Calculated properties

[AM05] barium manganite (P6_3mc, No. 186) (remark: without LO-TO splitting): top zone-centre optical mode = 663 cm⁻¹ [experimental value: highest zone-centre phonon = 660 cm⁻¹ (single crystal, 295 K, Raman)]
[B3LYP] inverse spinel NFO (Imma, No. 74) (remark: without LO-TO splitting): top zone-centre optical mode = 687 cm⁻¹ [experimental value: NiFe2O4 (alloy, Fd-3m): highest zone-centre phonon = 705 cm⁻¹ (295 K, polarized Raman)]
[HSE06+D3] NaCl-type potassium iodide (remark: without LO-TO splitting): top zone-centre optical mode = 115 cm⁻¹ [experimental value: KI (Fm-3m): highest zone-centre phonon = 101 cm⁻¹ (film, far-infrared transmission)]
[vdW-DF3-opt2] orthorhombic antimony triselenide (Pnma, No. 62) (remark: without LO-TO splitting): top zone-centre optical mode = 211 cm⁻¹ [experimental value: highest zone-centre phonon = 213 cm⁻¹ (at 300 K, by Raman spectroscopy, on a single crystal)]
[r2SCAN+rVV10, harmonic] 1T-VSe2 (P-3m1) (remark: without LO-TO splitting): top zone-centre optical mode = 315 cm⁻¹
[HSEsol] chalcopyrite silver gallium telluride (remark: without LO-TO splitting): top zone-centre optical mode = 210 cm⁻¹
[PBE+D3] scheelite-type barium molybdate (I4_1/a, No. 88) (remark: without LO-TO splitting): top zone-centre optical mode = 882 cm⁻¹ [experimental value: highest zone-centre phonon = 892 cm⁻¹ (spontaneous Raman)]
[r2SCAN-L] rock-salt sodium iodide (remark: without LO-TO splitting): top zone-centre optical mode = 115 cm⁻¹ [experimental value: NaI (Fm-3m): highest zone-centre phonon = 115 cm⁻¹ (film, far-infrared transmission)]